Within DFT (r2SCAN), rhombohedral RbBiTe2 (space group R-3m, rhombohedral) is found to have an atomic volume of 39.2 Å³/atom.

rhombohedral Na2TiWO6 (space group R3, rhombohedral) was studied in hybrid DFT (HSE06), where its atomic volume equals 11.2 Å³/atom.

Within DFT (PBEsol), CsRbSe (space group P4/nmm) is found to have an atomic volume of 40.9 Å³/atom.

Within r2SCAN+rVV10, Cs2MgMnCl6 (space group Fm-3m) is found to have an atomic volume of 25.8 Å³/atom.

Within DFT (r2SCAN), orthorhombic NbWNO7 (space group Imm2, orthorhombic) is found to have an atomic volume of 12.2 Å³/atom.

Within DFT (r2SCAN), orthorhombic SnSO4 (space group Pnma, orthorhombic) is found to have an atomic volume of 14.9 Å³/atom. In the lab, SnSO4 (Pnma) shows a volume of 13.87 Å³/atom (diffraction).

Within DFT (r2SCAN), hexagonal RbCaIrH6 (space group P63mc, hexagonal) is found to have an atomic volume of 13.9 Å³/atom.

Within DFT (r2SCAN), K2NbO3(OH) (space group Cm) is found to have an atomic volume of 13.5 Å³/atom.

tetragonal Li5Cd2Bi5 (space group P4mm, tetragonal) was studied in r2SCAN+rVV10, where its atomic volume equals 23.4 Å³/atom.

Within hybrid DFT (HSE06), YHfTaO6 (space group C2/c) is found to have an atomic volume of 11.9 Å³/atom.

Within r2SCAN+rVV10, orthorhombic CuTa2Se5 (space group Cmcm, orthorhombic) is found to have an atomic volume of 22.6 Å³/atom.

Ba2MgMoO6 (space group Fm-3m) was studied in r2SCAN+U, where its atomic volume equals 13.3 Å³/atom.